Calculated properties

CuRh3Y2 in R-3m, #166; MACE-MPA-0 (machine-learned potential); lowest ω_opt(Γ) (< 0 if imaginary): 68.07 cm^-1
Sn4Pb in I4/m; SOGGA; lowest ω_opt(Γ) (< 0 if imaginary): 54.16 cm^-1
ErAlO3 in R-3c; PBEsol; theoretical density: 8.063 g/cc; average nearest-neighbour interatomic distance: 1.952 Å; cell length a: 5.246 Å; lattice parameter c: 12.56 Å; avg. NN distance at the Er site (3 neighbors): 2.232 Å
NbAlMgSrO6 in F-43m, #216; HSE06; calculated energy band gap: 3.49 eV
RuV in Cmmm, #65; PBEsol (remark: without LO-TO splitting); maximum zone-center phonon frequency (no LO-TO splitting): 272 cm^-1
Y2S3 in R-3, #148; PBEsol; mean atomic volume: 25.7 Å³ per atom [experimental value: Y2S3 (P21/m): volume = 23.57 Å³/atom (293 K, diffraction)]
ScAu4In in Cmmm, on the lattice of YAu4In; PBEsol; mean density of states in a window of roughly ±0.2 eV centred on E_F: 0.358 states/eV per atom; direction-averaged ω_p: 4.833 eV; direction-averaged ρλ: 15.23 10⁻¹⁶ Ω m²
AlGaZr in P4/nmm, #129; r2SCAN; theoretical density: 5.833 g/cc; average nearest-neighbour interatomic distance: 2.729 Å; cell length a: 3.906 Å; lattice parameter c: 7.014 Å; avg. NN distance at the Zr site (9 neighbors): 2.918 Å
Al3YN4 in R3m, #160; r²SCAN+D3(BJ); mean atomic volume: 12.0 Å³ per atom
BeCaBaSb2 in Cmc21, #36, at 1.5 GPa; PBEsol (remark: without LO-TO splitting); maximum zone-center phonon frequency (no LO-TO splitting): 379 cm^-1
NbSi4C5 in I-4, #82; HSE06; lowest ω_opt(Γ) (< 0 if imaginary): 89.49 cm^-1
BiHgOTe in C2, #5; PBEsol; formation energy: -0.57 eV per atom
Ru3IrGa4 in Im-3m; PBEsol; formation energy: -0.36 eV per atom
NbTaSb2O10 in Amm2, #38; r2SCAN; static dielectric constant κ: 11.4
PtSiS in Pca21, at 15 GPa; SevenNet-0+D3(BJ) (machine-learned potential); mean atomic volume: 14.9 Å³ per atom
CuAuCs4As2 in C2/m, #12, at 2 GPa; PBEsol; lowest ω_opt(Γ) (< 0 if imaginary): 40.60 cm^-1
Au5Sr in F-43m, #216; AM05 (remark: doubtful); mean density of states in a window of roughly ±0.2 eV centred on E_F: 0.351 states/eV per atom
Sn2Rh in Fm-3m, #225, +2% biaxial strain in the (001) plane; WC; calculated energy band gap: 0.00 eV [experimental value: unstrained Sn2Rh (C16, I4/mcm): band gap = 0 eV (a metal, no gap)]
SrPdSb in P-6m2; PBEsol; compression modulus: 60 GPa
RuScCa2O6 in Fm-3m, #225; rSCAN (remark: not the ground state); net magnetic moment μ: 0.30 μB per atom
layered perovskite VSr2O4, +2.4% biaxial strain in the (100) plane, other dimensions held; mBEEF; mean density of states in a window of roughly ±0.2 eV centred on E_F: 0.305 states/eV per atom; DOS spin polarization near E_F: 99.92 %; largest local magnetic moment (spin contribution): 1.064 μ_B
Nb3AgO8 in C2/c, #15; r2SCAN (remark: without LO-TO splitting); maximum zone-center phonon frequency (no LO-TO splitting): 887 cm^-1
WPt5 in P-62m, +1% uniaxial strain along [1-100]; EAM (force field) (remark: without LO-TO splitting); maximum zone-center phonon frequency (no LO-TO splitting): 148 cm^-1
TiO2 in Fd-3m, #227; r2SCAN; theoretical density: 3.634 g/cc; average nearest-neighbour interatomic distance: 1.966 Å; cell length a: 8.359 Å; avg. NN distance at the O site (3 neighbors): 1.966 Å [experimental value: TiO2 (rutile, P42/mnm): density = 4.2 g/cm³ (specific gravity)]